ZrPdSe4 (space group No. 10) | rev-vdW-DF2 | lattice constant a: 5.884 Å | b-axis lattice constant: 3.770 Å | unit-cell edge length c: 6.117 Å | density: 6.289 g/cm3 | average nearest-neighbor distance: 2.599 Å | cell angle beta (conventional cell): 92.17 deg
trigonal Se (space group No. 152), +1% biaxial strain in the (0001) plane | LDA (remark: doubtful: it relaxed to a cell whose proportions differ from the given one's by over 8%) | reciprocal of the direction-averaged inverse hole effective mass: 0.186 m_0 | energy relative to the unstrained structure: 0.567 meV atom⁻¹ | direction-averaged in-plane stress σip (positive for tension): 0.413 GPa; vs measured: unstrained Se (trigonal, P3121): hole mass = 1.4 m_e (density-of-states)
VZn3 (space group No. 221) | MACE-MPA-0 (machine-learned potential) | arithmetic mean of the Voigt and Reuss shear moduli: 65.67 GPa | aggregate Young's modulus Y (VRH): 168.3 GPa | second-order elastic constant C11: 179.2 GPa | second-order elastic constant C12: 103.0 GPa | second-order elastic constant C44: 94.52 GPa | Poisson's ratio (Hill): 0.281
hcp Al (space group P63/mmc) | EAM (force field) | second-order elastic constant C44: 13.43 GPa | Poisson's ratio (Hill): 0.359 | longitudinal wave speed cL in a polycrystal: 6.233 km/s | S-wave velocity of the polycrystalline material: 2.922 km/s | θD from the mean sound velocity: 380.4 K; vs measured: Al (Fm-3m): Poisson's ratio = 0.345 (293 K, isotropic aggregate), longitudinal speed of sound = 6300 m/s (typical value), transverse speed of sound = 3040 m/s (298 K, rolled); Al (fcc, Fm-3m): Debye temperature = 390 K (calorimetric)
IrCo4Ni2 (space group Cm), +1.8% shear strain between [100] and [010] | LDA | net magnetization: 0.9 μB per atom
ordered Cd0.5Hg0.5O (space group No. 123), +1.6% biaxial strain in the (001) plane | GGA-PBE | lattice constant a: 3.492 Å | unit-cell edge length c: 4.731 Å | density: 9.933 g/cm3 | average nearest-neighbor distance: 2.365 Å | shortest bond length from O to its first coordination sphere: 2.365 Å | longest O–neighbour distance in the first coordination sphere: 2.469 Å
Ni3Cu3In2 (space group R-3m) | GGA-PBE | formation energy from the elements: 0.0 eV atom⁻¹
hexagonal CdS | PET-MAD-S 1.6 (machine-learned potential) | arithmetic mean of the Voigt and Reuss shear moduli: 14.94 GPa | aggregate Young's modulus Y (VRH): 41.46 GPa | second-order elastic constant C11: 83.64 GPa | second-order elastic constant C12: 54.56 GPa | second-order elastic constant C13: 46.13 GPa | second-order elastic constant C33: 90.24 GPa; vs measured: shear modulus = 15 GPa (hexagonal, 293 K, polycrystal average from single-crystal data), Young's modulus = 42 GPa (hexagonal, 293 K, polycrystal average from single-crystal data), C11 = 90.7 GPa, C12 = 53.2 GPa (hexagonal, single crystal, constant electric field), C13 = 51 GPa, C33 = 93.79 GPa (hexagonal, single crystal)
AlN (space group No. 216) | GGA-PBE | average electronic part of the relative permittivity: 4.621 | long-wavelength refractive index n∞ averaged over polarisation directions: 2.150 | birefringence (ne − no): 0.000; vs measured: electronic permittivity = 4.2 (zinc blende); AlN (P63mc): refractive index = 2.1 (infrared)
GdS (space group No. 225) | GGA-PBEsol | volume per atom: 21 Å3/atom
brookite TiO2, +5.4% shear strain between [010] and [001] | LAK | theoretical direct band gap: 2.932 eV; vs measured: unstrained TiO2 (brookite, Pbca): band gap = 3.2 eV (approximate)
HfZrN2 (space group C2/m) | MACE-MPA-0 (machine-learned potential) | K0: 263 GPa